Simulation summary

ScPdP [P31m], point defect Vac_P[0] (next to 6 Pd and 3 Sc), 27-atom cell | DFT-r2SCAN | density of states within about 0.4 eV of the Fermi energy 0.242 states/eV per atom
CuMn2InSe4 [I-42m], neutral O interstitial, 32-atom cell | DFT-PBEsol | net spin magnetic moment per cell 0.000 Bohr magnetons | highest spin moment of any atom 4.037 Bohr magnetons
γ-indium(II) selenide [R3m], point defect Ni_In (site 2 of 2), 1 in 14 | GAM (remark: doubtful) | net spin magnetic moment per cell 1 Bohr magnetons
MoW3Ru10Cu2 [Imm2] | DFT-r2SCAN | average bond length from Mo to its 12 closest atoms 2.692 angstrom
Y4IrTe3 [Cmmm], point defect Lu_Y (next to 2 Ir and 4 Te), 1 in 16 | r²SCAN+SOC | density of states within about 0.4 eV of the Fermi energy 0.570 states/eV per atom
Ra2LuMoO6 [Fm-3m], point defect Vac_Lu[0], 40-atom cell, from the pure elements | DFT-HSE06 (remark: doubtful: it includes the strain energy of another functional's geometry) | E_f 4.09 eV
Mg2Ir2Ga [P4/mbm], neutral Mg vacancy, 40-atom cell, from the pure elements | mBEEF (remark: doubtful: it includes the strain energy of another functional's geometry) | E_f 2.69 eV
Li2SrSe2(11-20) slab [P-3m1], 8.6 Å film | DFT (LDA) | electron affinity 2.45 eV
Au6In3Sb2 [P21/c] | DFT-r2SCAN | density of states within about 0.4 eV of the Fermi energy 0.314 states/eV per atom
Ca2PtPd [Fm-3m], Li substituting for Pd, 1 in 8 | DFT-r2SCAN | density of states within about 0.4 eV of the Fermi energy 0.269 states/eV per atom
TiV2Mo [Fm-3m], (110) surface, 8.6 Å film | DFT (LDA) | density of states within about 0.2 eV of the Fermi energy 1.677 states/eV per atom
Nb2MoGa2(1 0 1) slab [P4/mbm], 10.9 Å film | r²SCAN+SOC | E_vac − EF 4.01 eV
NbV3N5 [Cm] | AM05 (remark: doubtful: it includes the strain energy of another functional's geometry) | enthalpy of formation -1.27 eV atom⁻¹
Ba4PBiO(1 0 0) slab [I4mm], 7.7 Å film | DFT-HSE06 (remark: doubtful) | E_vac − EF 2.57 eV
HfW2 [P63/mmc], Mn substituting for W (6-fold site), 1 in 24 | PET-OMat-S (machine-learned potential) | substitution energy E_sub -0.09 eV
CaAg2S2(11-20) slab [P-3m1], 4.1 Å film | GW (G₀W₀@r²SCAN) | computed band gap 3.08 eV
PdAuSnBi [P3m1] | PET-MAD-S 1.6 (machine-learned potential) | Voigt–Reuss–Hill shear modulus 13.95 GPa | modulus of elasticity (Hill average) 39.50 GPa | c11 89.65 GPa | c12 70.57 GPa | c13 65.18 GPa | c33 123.6 GPa
Au2PdSn(1 0 0) slab [I-4m2], 8.2 Å film | DFT-HSE06 (remark: doubtful) | density of states within about 0.2 eV of the Fermi energy 0.375 states/eV per atom
double perovskite Ba2LuIrO6, point defect Pb_Ir, 1 in 4 | DFT-HSE06 | net spin magnetic moment per cell 7 Bohr magnetons | highest spin moment of any atom 1.362 Bohr magnetons
Lu2PbCl2 [R-3m], sheet, 1 layer | vdW-DF-cx | E_vac − EF 3.38 eV
ZrTi2Se6, point defect Vac_Ti[0] in a sheet, 27-atom cell | DFT-HSE06 | computed maximum gap around the Fermi energy 1.258 eV | computed E_LUMO − E_HOMO 1.258 eV
Ta2RuPt(0 0 1) slab [C2/m], 4.8 Å film | DFT-PBEsol | γ_surf 2.27 J/m²
IrIn3 [P4_2/mnm], point defect Al_In (8-fold site), 1 in 24 | vdW-DF-C09 | density of states within about 0.4 eV of the Fermi energy 0.302 states/eV per atom
NiSn4(1 0 0) slab [P4/nbm], 6.3 Å film | DFT-PBEsol (remark: doubtful) | E_vac − EF 4.24 eV
HfTi7Mo6 [Pm] | HISS | computed band gap 0.00 eV
InAl2NAs2, (11-20) film, about 8 Å thick (on the ordered crystal's own axes), with P for the outermost As | DFT (LDA) | E_vac − E_VBM 5.54 eV
NaCuZrS3 [Cmcm], point defect Ag_Cu, 1 in 6 | r²SCAN+rVV10 | computed maximum gap around the Fermi energy 0.883 eV | computed E_LUMO − E_HOMO 0.883 eV; vs measured: undoped NaCuZrS3 (Cmcm): band gap = 1.4 eV (powder, diffuse reflectance)
Pb7S5Se2 [P-1] | SG4 (remark: doubtful: the gap is so narrow that the bands may be inverted) | electron band mass 0.13 m0
SnBiSbTe4 [P2/m], two-dimensional (2D) nanosheet, 2 layers | r²SCAN+rVV10 | electron affinity 4.26 eV
ScMo5(1 0 0) slab [C2/m], 4.8 Å film | DFT-r2SCAN | γ_surf 3.41 J/m²
Sr4Sn2Bi5 [P2/m] | DFT (LDA) | computed band gap 0.00 eV
InAl2P3 [P3m1], neutral Al vacancy (site 2 of 4), 48-atom cell, from the pure elements | r²SCAN+D3(BJ) | E_f 5.24 eV